Calculated properties

formula & symmetry & system & functional & remark & largest spin moment on one atom [μB] & lab value \\
\hline
Cs2HfTiBr6 & P-3m1 & - & HSE06 & - & 1.576 & - \\
HfVN2 & P4/mmm & moments aligned ferromagnetically & PBE & doubtful & 1.026 & - \\
Ca3Co2Ge3 & Cmcm & - & PBE & - & 0.000 & - \\
MnCr2S4 & C2/m & - & PBEsol & - & 3.576 & MnCr2S4 (Fd-3m): ordered moment = 4.7 μB (for Mn, at 4.2 K, by neutron diffraction) \\